DFT results

orthorhombic O2 Si1 (No. 46) / PET-OMAD-S+D3(BJ) (machine-learned potential) / mean atomic volume 17.6 Å³/atom; vs experiment: O2 Si1 (P3221): volume 12.55 Å³/atom (diffraction)
orthorhombic Bi1 Ga1 In4 P4 (No. 44) / PBEsol (remark: without LO-TO splitting) / ω_max(Γ) 318 cm^-1
Nb4Rh4Bi3Sb (P-43m) / PBEsol (remark: doubtful: two programs disagree under PBEsol) / density of electronic states g(E) within roughly 0.4 eV on either side of the Fermi level 1.059 states/eV per atom / highest spin moment of any atom 1.039 μ_B
monoclinic ordered Cd0.5Hg0.5S (No. 5), (010) plane strained biaxially by +1.2% / r2SCAN (remark: doubtful) / mean electronic dielectric constant ε∞ 7.620 / static refractive index n(0) averaged over directions 2.760
rhombohedral Bi2 Cu1 O6 Ru1 (No. 146), pressure: 6 GPa / r2SCAN (remark: not the ground state) / highest spin moment of any atom 1.354 μ_B
trigonal BaSi2 (No. 164), (11-20) plane strained biaxially by -1.5% / r2SCAN / unit-cell edge length a 4.020 Å / c 5.298 Å / crystallographic density Dx 4.286 g/cm3 / mean nearest-neighbour (NN) spacing 2.696 Å / shortest center-to-vertex distance in the Si coordination polyhedron 2.409 Å / maximum first-shell bond length around silicon 2.432 Å; vs experiment: BaSi2 (high-pressure form, EuGe2 type, P-3m1): density 4.26 g/cm³; unstrained BaSi2 (P-3m1): a = 4.047, c = 5.33 Å (experimental value quoted from Evers)
tetragonal ordered SrRhGe0.5Si0.5 (No. 99) / OFR2 / density of electronic states g(E) within roughly 0.2 eV on either side of the Fermi level 0.525 states/eV per atom
monoclinic ordered Hf0.5Zr0.5Se1.25Te0.75 (No. 6) / r2SCAN+D3(BJ) / mean atomic volume 27.7 Å³/atom
La2NiZn (Fm-3m) / PET-OMat-S (machine-learned potential) / formation energy per atom -0.24 eV per atom
Ba3In2O6 (I4/mmm), +1% uniaxial strain along [110] / AM05 / computed band gap 0.96 eV; vs experiment: unstrained Ba3In2O6 (tetragonal, I4/mmm): band gap 2.8 eV (powder)
cubic TiAl3 / WC / lowest Γ-point phonon frequency excluding acoustic modes (imaginary reported as negative) 259.7 cm^-1
cubic Cu1 Ti3 (No. 223), using the Ti3Pd cell parameters / LDA / density of electronic states g(E) within roughly 0.2 eV on either side of the Fermi level 1.292 states/eV per atom
orthorhombic Cu1 P3 Si2 (No. 44), pressure: 3 GPa / PBE0 / computed direct band gap 0.957 eV
tetragonal ordered Ca0.25Sr0.75S (No. 123), (100) plane strained biaxially by +3% / LDA / mean atomic volume 26.0 Å³/atom
monoclinic Ge1 Hf3 O8 (No. 12) / PET-MAD-S 1.6 (machine-learned potential) / direction-averaged lattice contribution to the thermal conductivity at 300 K 10.44 W/m-K / directionally averaged lattice thermal conductivity at 300 K without isotope scattering 10.51 W/m-K
CaP2O6 (C2/m) / PBEsol / computed direct band gap 5.252 eV
monoclinic ordered Hf0.5Ti0.5Se2 (No. 10), pressure: 1 GPa / r2SCAN+D3(BJ) / computed band gap 0.00 eV
tetragonal Be1 Te1 (No. 136), ε_[110] = -2%, uniaxial / HISS+SOC / computed band gap 2.49 eV; vs experiment: unstrained Be1 Te1 (F-43m): band gap 2.8 eV (indirect)
tetragonal Cu4 Sb1 (No. 87) / MACE-MPA-0 (machine-learned potential) (remark: without LO-TO splitting) / ω_max(Γ) 176 cm^-1
rhombohedral Ag2 Bi1 Cl6 K1 (No. 148) / PBEsol / modulus of rigidity (Hill average) 5.49 GPa / isotropic Young's modulus in the Voigt–Reuss–Hill (VRH) scheme 14.66 GPa / elastic stiffness c11 27.75 GPa / elastic stiffness c12 14.45 GPa / elastic stiffness c13 9.67 GPa / elastic stiffness c33 16.96 GPa
tetragonal Al1 Mo4 Ru3 (No. 123) / PBEsol / density of electronic states g(E) within roughly 0.2 eV on either side of the Fermi level 0.875 states/eV per atom / modulus of rigidity (Hill average) 124.1 GPa / isotropic Young's modulus in the Voigt–Reuss–Hill (VRH) scheme 320.6 GPa / elastic stiffness c11 497.2 GPa / elastic stiffness c12 99.43 GPa / elastic stiffness c13 195.3 GPa
CoAgTe4 (P2/m) / SevenNet-l3i5 (machine-learned potential) (remark: without LO-TO splitting) / ω_max(Γ) 230 cm^-1
tetragonal Au1 Cu1 In2 Se4 (No. 82) / HISS+SOC / computed direct band gap 0.788 eV / hole conductivity effective mass (directional harmonic mean) 0.176 m_e
monoclinic Ga2 O4 Sr1 (No. 5) / HSE06 / computed direct band gap 4.701 eV